At the r2SCAN meta-GGA level, Hf3Ag in Pm-3m shows a lowest optical phonon at the zone centre (negative if imaginary) of 85.31 cm⁻¹.
At the r2SCANh level, Ruddlesden-Popper TiSr2O4 in I4/mmm, No. 139 shows a calculated smallest direct gap of 3.446 eV.
At the DFT (PBEsol) level, Cu2Au3Pd2Si3 in P2/m, No. 10 (uniaxial strain ε = +1.6% along [010]) shows a longest distance from Cu to its first shell of neighbours of 2.882 Å and a mean transverse strain of -0.736 %.
At the PET-OMat-S+D3(BJ) (machine-learned potential) level, AgBS2 in I-42d, No. 122 (remark: without LO-TO splitting) shows a highest zone-center phonon of 650 cm-1.
At the r2SCAN meta-GGA level, hcp Sc in P63/mmc, No. 194 shows a volume of 25 Å³/atom. Experiment gives Sc (P63/mmc) a volume of 25.00 Å³/atom (diffraction).
At the DFT (PBEsol) level, CdS in P63mc (on the lattice of CdSe) shows a lowest optical phonon at the zone centre (negative if imaginary) of 50.05 cm⁻¹.
According to DFT-LDA, MoTiSi4 in Amm2, No. 38 ((001) biaxial strain, ε = +3%) has a density of states within about 0.2 eV of the Fermi level of 0.709 states/eV per atom.
According to DFT (PBEsol), Mn2ScInO6 in P-3m1, No. 164 ((0001) biaxial strain, ε = -1.2%) has a magnetic moment of 0.7 μB/atom.
According to DFT (PBE), V2S5 in Cmmm, No. 65 (under 1.5 GPa) has a density of states within about 0.2 eV of the Fermi level of 0.518 states/eV per atom, a spin polarisation near the Fermi level of 16.33 % and a largest spin moment on one atom of 0.599 μB.
According to DFT (PBEsol), AgRb2PO4 in P21/m, No. 11 has a lattice constant a of 5.753 Å, a lattice constant b of 5.800 Å, a lattice constant c of 7.837 Å, a density of 4.749 g/cm³, a mean distance to the nearest neighbour of 1.966 Å and a β of the conventional cell of 92.10 °.
According to DFT (PBE), MoCrB8 in C2/m has a formation energy of -0.2 eV/atom.
At the PET-OMAD-S (machine-learned potential) level, InSc2Y2N5 in R3m, No. 160 shows an elastic constant C44 of 99.40 GPa, a Poisson's ratio (Hill average) of 0.241, a longitudinal speed of sound in a polycrystal of 7.415 km/s, a transverse speed of sound in a polycrystal of 4.330 km/s and an elastic Debye temperature of 613.5 K.